GFN1-xTB (tight binding) run on ordered Si0.5Ge0.5 (space group C2/m, monoclinic) finished: average volume per atom = 23.1 Å³ per atom
rev-vdW-DF2 run on ordered W0.75Mo0.25Te2 (space group P-6m2, hexagonal) finished: average volume per atom = 25.4 Å³ per atom
PET-MAD-S 1.6 (machine-learned potential) run on Na2TaNbO6 (space group R-3), -2% uniaxial strain along [0001] finished: average volume per atom = 11.7 Å³ per atom
MACE-MPA-0 (machine-learned potential) run on WVN2 (space group P6_3/mmc, hexagonal), under uniaxial strain of +2.4% in the [11-20] direction finished: average volume per atom = 9.5 Å³ per atom
SCAN run on rock-salt GeS (space group Fm-3m, cubic), at p = 10 GPa finished: average volume per atom = 17.4 Å³ per atom; vs experiment: GeS (Pnma) at ambient pressure: volume = 20.48 Å³/atom (diffraction)
GGA-PBE run on Ba3AsPO8 (space group R3m, rhombohedral) finished: average volume per atom = 15.8 Å³ per atom
GGA-PBE run on TiWO5 (space group I4mm, tetragonal) finished: average volume per atom = 17.7 Å³ per atom
revPBE run on Au (space group Fm-3m), -0.8% biaxial strain in the (001) plane finished: average volume per atom = 18.1 Å³ per atom; vs experiment: unstrained Au (Fm-3m): volume = 16.88 Å³/atom (293 K, diffraction)
GGA-PBEsol run on Ni8Ge3Si (space group Pmm2), -0.75% uniaxial strain along [010] finished: average volume per atom = 11.2 Å³ per atom
GGA-PBEsol run on ordered Mg1.5Zn1.5WN4 (space group Pm, monoclinic) finished: average volume per atom = 12.5 Å³ per atom
GGA-PBEsol run on BaSnS2 (space group P21/c) finished: average volume per atom = 28.1 Å³ per atom; vs experiment: volume = 28.57 Å³/atom (diffraction)
rev-vdW-DF2 run on FeZnTe2 (space group P-4m2, tetragonal) finished: average volume per atom = 24.9 Å³ per atom
GGA-PBEsol run on ordered PbHf0.5Ti0.5O3 (space group R3m, rhombohedral) finished: average volume per atom = 13.2 Å³ per atom
DFT-LDA run on Al3NSb2 (space group P3m1, trigonal) finished: average volume per atom = 21.5 Å³ per atom
GGA-PBEsol run on PtCo11 (space group Pmm2, orthorhombic), at p = 10 GPa finished: average volume per atom = 10.4 Å³ per atom
GGA-PBE run on HfNiGe2Si2 (space group F222) finished: average volume per atom = 15.8 Å³ per atom